- monoclinic Fe₂MnNi₃ (space group P2/m, no. 10): DFT (PBEsol) lattice constant a 4.318 Å, lattice constant b 2.464 Å, lattice constant c 6.085 Å, density 8.790 g/cm³, mean distance to the nearest neighbour 2.449 Å, β of the conventional cell 90.55 °
- PtS₄Se₄Sn₂Zr, 2D sheet: r2SCAN meta-GGA lattice constant a 7.394 Å, lattice constant b 12.92 Å, height between the outermost atoms 3.295 Å
- hexagonal Se₂W (space group P6₃/mmc, no. 194), under -4.5% of biaxial strain in the (0001) plane: PBE+D3(BJ) lattice constant a 3.133 Å, lattice constant c 13.03 Å; vs measured: unstrained Se2W (P63/mmc): a = 3.277, c = 12.947 Å (X-ray diffraction)
- Sn2SSe (space group R-3m): DFT (PBE) lattice constant a 4.200 Å, lattice constant c 20.63 Å
- orthorhombic Ba₂In₂O₅: DFT (PBEsol) lattice constant a 16.53 Å, lattice constant b 6.135 Å, lattice constant c 5.955 Å; vs measured: a = 16.754, b = 6.105, c = 5.973 Å (diffraction, on the paper's own axes)
- antiferrodistortive O₃SrTi: DFT (PBE) lattice constant a 5.557 Å, lattice constant c 7.897 Å, density 4.997 g/cm³, mean distance to the nearest neighbour 2.111 Å, shortest distance between two atoms 1.973 Å; vs measured: a = 5.507, c = 7.796 Å (50 K); O3SrTi (cubic, Pm-3m): density 5.15 g/cm³
- tetragonal WSi2 (space group I4/mmm): DFT-LDA lattice constant a 3.193 Å, lattice constant c 7.793 Å; vs measured: a = 3.21, c = 7.88 Å (tetragonal)
- Ba2TiNbO6 (space group P4/mmm), Mg substituting for Ti, 1 in 4: DFT (PBE) lattice constant a 4.102 Å, lattice constant c 8.191 Å, mean distance from the doped site to its 6 nearest neighbours 2.167 Å, change in volume per atom 1.110 %
- orthorhombic Fe₄Ni (space group Fmmm, no. 69): DFT (PBEsol) lattice constant a 2.836 Å, lattice constant b 3.904 Å, lattice constant c 19.57 Å, density 8.649 g/cm³, mean distance to the nearest neighbour 2.409 Å, shortest distance between two atoms 2.407 Å
- cubic Al₄As₃Sb (space group P-43m, no. 215), Se_Sb, 1 in 4: r2SCAN meta-GGA lattice constant a 5.769 Å, mean distance from the doped site to its 4 nearest neighbours 2.564 Å, change in volume per atom -1.810 %
- Mo6PtAl (space group Pm-3), Au substituting for Pt, 1 in 4: r2SCAN meta-GGA lattice constant a 4.978 Å, mean distance from the doped site to its 12 nearest neighbours 2.809 Å, change in volume per atom 0.323 %
- trigonal HfSe₂ (space group P-3m1, no. 164), P_Se, under -0.5% of biaxial strain in the (0001) plane, 1 in 18: PBE+D3(BJ) lattice constant a 3.697 Å, lattice constant c 6.013 Å, mean distance from the doped site to its 3 nearest neighbours 2.525 Å, change in volume per atom -1.252 %